crystal  space group  case  theory  remark  calculated band gap [eV]  measured
orthorhombic ordered In0.8Ga0.2As  Imm2  +2.25% shear strain between [010] and [100]  DFT (r2SCAN)  doubtful: the gap is so narrow that the bands may be crossed or inverted  0.10  In0.8Ga0.2As (alloy, zinc blende, F-43m): band gap = 0.55 eV (film, 77 K, photoluminescence)
NaLiNb2O6  R3  at 8 GPa  HSE06@PBE  -  5.18  -
orthorhombic ordered Hf0.25Zr0.75S2  Amm2  -  HSE06@PBE  -  1.93  -
cubic perovskite BaTiO3  -  +1.5% shear strain between [110] and [001]  DFT-PBEsol  -  1.73  unstrained BaTiO3 (Pm-3m): band gap = 3.41 eV (thermal gap from high-temperature equilibrium conductivity (above 600 C), conductivity minimum vs PO2)
orthorhombic MgSn2CdS4  Cmmm  -  LAK  -  0.00  -
tetragonal BaSrHf2O6  P4/mmm  +0.8% biaxial strain in the (001) plane  DFT-PBE  -  3.56  -
NaLiTa2O6  R32  -  hybrid DFT (HSE06)  -  4.44  -
tetragonal CaMgNH  I-4m2  on the lattice of CaMgNF  HSE06@PBE  -  2.63  -